8H-ZnS (P63mc), started as P63mc (form 1)
functional: PET-OMAD-S (machine-learned potential)
volume per atom: 19.2 Å³ per atom
observed: volume 19.71 Å³/atom (8-layer polytype, diffraction)

ordered AlAs0.25Sb0.75 (R3m, No. 160)
functional: SevenNet-0 (machine-learned potential)
volume per atom: 28.5 Å³ per atom

RbCoNiF6 (Imma)
functional: PBE+U
volume per atom: 15.2 Å³ per atom

B2 nickel monoaluminide
functional: SCAN
volume per atom: 11.6 Å³ per atom
observed: volume 11.96 Å³/atom (diffraction)